Al31Bi2Sb15As16 (P1, #1) | HSEsol | volume per atom: 26 A^3/atom
KBa3Ir6O19 (R3, #146) | DFT (r2SCAN) | volume per atom: 14 A^3/atom
ScSe2 (P-3m1, #164) | r2SCAN+D4 | volume per atom: 25 A^3/atom
Na6Hf6Ta15N28 (P-3, #147) | DFT (r2SCAN) | volume per atom: 12 A^3/atom
HgPtO2 (P2_1/c, #14) | DFT (r2SCAN) | volume per atom: 15 A^3/atom
Na3GaSiO5 (Pna21) | DFT (r2SCAN) | volume per atom: 13 A^3/atom
TaGaSi (Cmcm, #63) | hybrid DFT (HSE06) | volume per atom: 15 A^3/atom
Ni4ZnAl2Ge (I4/mmm, #139) | DFT (r2SCAN) | volume per atom: 12 A^3/atom
Li6TlSn8Br24 (C2, #5) | HSEsol | volume per atom: 31 A^3/atom
Ba4Cu5Ag (R3m, #160) | DFT (r2SCAN) | volume per atom: 30 A^3/atom
trigonal potassium germanium fluoride | DFT (r2SCAN) | volume per atom: 14 A^3/atom [measured: volume = 14.13 Å³/atom (diffraction)]
Nb2Mn2FeSi (Cmcm, #63) | DFT (r2SCAN) | volume per atom: 14 A^3/atom
LaBiO2Se (Amm2, #38) | DFT (r2SCAN) | volume per atom: 20 A^3/atom
PdInSb (Aem2, #39) | DFT (r2SCAN) | volume per atom: 22 A^3/atom
GeSi8As3 (P3m1, #156) | hybrid DFT (HSE06) | volume per atom: 23 A^3/atom
La5Tl2 (Pnma, #62) | DFT (r2SCAN) | volume per atom: 34 A^3/atom
ThTeSe (P-62m, #189) | r2SCAN+rVV10 | volume per atom: 28 A^3/atom
NbIrSi (F-43m) | DFT (r2SCAN) | volume per atom: 17 A^3/atom [measured: NbIrSi (Pnma): volume = 14.76 Å³/atom (diffraction)]
germanium(IV) oxide (I-43m, #217) | hybrid DFT (HSE06) | volume per atom: 21 A^3/atom [measured: GeO2 (P42/mnm): volume = 9.22 Å³/atom (diffraction)]
TaZnGa2 (Cmmm) | DFT (PBEsol) | volume per atom: 15 A^3/atom
MgCu3 (P-4m2, #115) | DFT (r2SCAN) | volume per atom: 14 A^3/atom
Hg3CdS4 (I-42m, #121) | r2SCAN+rVV10 | volume per atom: 25 A^3/atom
Cu28Be3Ge5 (Cm) | DFT (r2SCAN) | volume per atom: 12 A^3/atom
Ir5Al8 (Pm-3m, #221) | DFT (r2SCAN) | volume per atom: 16 A^3/atom
Ba16GdSc15O40 (P1, #1) | DFT (r2SCAN) | volume per atom: 16 A^3/atom
MoCu2Zn6Sn7As16 (P-4, #81) | r2SCAN+rVV10 | volume per atom: 24 A^3/atom
InPaO3 (R3m, #160), without spin polarization | DFT (r2SCAN) | volume per atom: 17 A^3/atom
(COS)2(CO2)9 (Pc, #7) | r2SCAN+rVV10 | volume per atom: 15 A^3/atom
Li2CaMgAl2N4 (Pc, #7) | DFT (r2SCAN) | volume per atom: 11 A^3/atom
Ga7AlP8 (F-43m, #216) | DFT (r2SCAN) | volume per atom: 20 A^3/atom
ZnAlON (P2_1/c, #14) | DFT (r2SCAN) | volume per atom: 11 A^3/atom
NiAs-type platinum monobismuthide | DFT (r2SCAN) | volume per atom: 23 A^3/atom [measured: volume = 22.13 Å³/atom (diffraction)]